DFT results

Task: estimate the rev-vdW-DF2 result for IrPtGe₂(100) (Pmn2₁) (5.5 Å film) (remark: doubtful: it includes the strain energy of another functional's geometry).
Answer: surface energy γ 1.67 J m-2

Q: What does DFT (PBE) give for ilmenite-type ZnTiO₃(0001) (R-3) (18.8 Å film)?
A: The average nearest-neighbor distance ⟨dNN⟩ is 1.909 angstrom, the film thickness (nucleus to nucleus) is 16.83 angstrom and the separation of the closest pair of atoms is 1.865 angstrom.

Q: What does DFT (PBEsol) give for WPtNi (Imm2)?
A: The DOS within ~0.2 eV of EF is 0.580 states/eV per atom and the average Fermi velocity is 4.578 10⁵ m/s.

Q: What does DFT (PBE) give for Cu3Au-type Pd₃Sn(111) (4.7 Å film)?
A: The average nearest-neighbor distance ⟨dNN⟩ is 2.798 angstrom, the film thickness (nucleus to nucleus) is 2.328 angstrom and the separation of the closest pair of atoms is 2.792 angstrom.

Q: What does HSE06@PBE give for a neutral Te vacancy (next to 1 Cd, 1 Mg and 2 Zn) in Mg2CdZnTe4 (Pm) (32-atom cell)?
A: The computed largest energy gap near the Fermi level is 2.073 eV and the computed highest occupied to lowest unoccupied eigenvalue gap is 2.073 eV.

Task: estimate the DFT (PBEsol) result for InAlO₃ (R3c).
Answer: Hill-averaged shear modulus GH 101.7 GPa, modulus of elasticity (Hill average) 257.6 GPa, elastic tensor component C11 376.4 GPa, elastic tensor component C12 157.2 GPa and elastic tensor component C13 95.97 GPa

Task: estimate the DFT (PBEsol) result for the (010) surface of AlBN2 (Cm) (5.4 Å film).
Answer: average nearest-neighbor distance ⟨dNN⟩ 1.561 angstrom, film thickness (nucleus to nucleus) 4.241 angstrom and separation of the closest pair of atoms 1.434 angstrom

Q: What does DFT (PBE) give for TaSiC₂(11-20) (R3m) (8.0 Å film)?
A: The work function φ is 4.12 eV.

Task: estimate the PBE0@PBE result for BNbS₄ (I4₁/amd).
Answer: computed bandgap 2.02 eV

Task: estimate the DFT (r2SCAN) result for F substituting for O in LiNbO2 (P63/mmc) (1 in 16).
Answer: computed highest occupied to lowest unoccupied eigenvalue gap 0.000 eV

Q: What does DFT (PBE) give for AlInN₂ (P-4m2)?
A: The Hill-averaged shear modulus GH is 78.63 GPa, the modulus of elasticity (Hill average) is 201.8 GPa, the alloy formation enthalpy from the F-43m parent compounds InN and AlN is 63.12 meV/atom, the Voigt-Reuss-Hill Poisson ratio ν_VRH is 0.283, the longitudinal acoustic velocity (polycrystalline average) is 6.955 km/s and the S-wave velocity of the polycrystalline material is 3.824 km/s.

Task: estimate the DFT (r2SCAN) result for a neutral Nb vacancy in a sheet of NbO₂ (under +1% of biaxial strain in its plane, 36-atom cell) (remark: doubtful).
Answer: DOS within ~0.4 eV of EF 0.156 states/eV per atom

Measurements on SiO2 (amorphous) find an electron affinity of 0.9 eV (300 K, approximate).
Task: estimate the r2SCAN+D3(BJ) result for alpha-quartz SiO₂(0001) (10.9 Å film).
Answer: conduction band minimum below the vacuum level 4.24 eV

Q: What does DFT (PBE) give for Al₅PAs₄ (Imm2)?
A: The cell parameter a is 4.023 angstrom, the unit-cell edge length b is 20.11 angstrom, the c is 5.681 angstrom, the ρ is 3.365 g/cm3, the average nearest-neighbor distance ⟨dNN⟩ is 2.444 angstrom and the separation of the closest pair of atoms is 2.394 angstrom.

Task: estimate the hybrid DFT (HSE06) result for Hf₃S₂Se₂Te₂ (C2).
Answer: computed bandgap 0.87 eV

Q: What does SevenNet-0+D3(BJ) (machine-learned potential) give for MoSeTe (R3m) (remark: without LO-TO splitting)?
A: The ω_max(Γ) is 280 cm^-1.

Q: What does r2SCAN+D3(BJ)-ATM give for Y₂ScInN₄(010) (C2/m) (8.4 Å film)?
A: The VBM depth below vacuum is 3.49 eV.

Task: estimate the PET-OMat-S (machine-learned potential) result for Ge₂ScBiSeTe₄ (Cm).
Answer: V/N 31.0 Å³/atom

Task: estimate the DFT (PBEsol) result for a neutral Na-on-Hg antisite defect in Na₂HgO₂ (I4/mmm) (25-atom cell, from the pure elements) (remark: doubtful: it includes the strain energy of another functional's geometry).
Answer: E_form 0.96 eV

Task: estimate the DFT (PBEsol) result for a neutral N vacancy (site 1 of 4) in TaNb₅N₆ (Pmm2) (24-atom cell).
Answer: average outward movement of the atoms coordinating the defect site 0.014 angstrom and maximum host-atom displacement 0.030 angstrom

Task: estimate the DFT (PBE) result for CoFe(100) (Cmmm) (5.6 Å film).
Answer: work function φ 4.08 eV

Task: estimate the DFT (PBE) result for a neutral Au-on-Cu antisite defect (12-fold site) in AuCuSb (Pmm2) (24-atom cell).
Answer: DOS within ~0.4 eV of EF 0.325 states/eV per atom

Q: What does DFT (LDA) give for alpha-NiS(10-10) (9.0 Å film)?
A: The surface energy γ is 0.93 J m-2.

Q: What does DFT (LDA) give for FeB-type MnB (Pnma)?
A: The DOS within ~0.2 eV of EF is 0.441 states/eV per atom, the degree of spin polarisation around EF is 25.96 % and the maximum local spin moment is 1.976 Bohr magnetons.

Task: estimate the DFT (PBE) result for Cu3Au-type Ni₃Pt(111) (4.2 Å film).
Answer: average nearest-neighbor distance ⟨dNN⟩ 2.515 angstrom, film thickness (nucleus to nucleus) 2.124 angstrom and separation of the closest pair of atoms 2.494 angstrom

Q: What does PBEsol+D3(BJ) give for Na3LiH4 (Pm-3m)?
A: The reciprocal of the direction-averaged inverse hole effective mass is 0.935 mₑ, the Hill-averaged shear modulus GH is 26.83 GPa, the modulus of elasticity (Hill average) is 61.76 GPa and the ω_max(Γ) of the simulation cell is 961.8 cm^-1.

Task: estimate the DFT (PBEsol) result for Ga2Al2AsSb3 (R3m) (remark: doubtful).
Answer: DOS within ~0.4 eV of EF 0.038 states/eV per atom

Q: What does DFT (PBEsol) give for HfZr₃(11-20) (P-6m2) (9.5 Å film)?
A: The surface energy γ is 1.87 J m-2.

Task: estimate the MACE-MPA-0 (machine-learned potential) result for rock-salt PbSe(001) (Fm-3m) (12.4 Å film).
Answer: surface energy γ 0.15 J m-2

As measured, Pt (Fm-3m) has a volume of 15.08 Å³/atom (diffraction).
Q: What does WC give for face-centered cubic Pt?
A: The V/N is 15.2 Å³/atom.

Task: estimate the BLYP result for Pd₂SiGe(010) (Pmc2₁) (12.3 Å film) (remark: doubtful: it includes the strain energy of another functional's geometry).
Answer: surface energy γ 0.88 J m-2

Task: estimate the HSE06@PBE result for ZrSiN2O (Cm).
Answer: computed bandgap 4.31 eV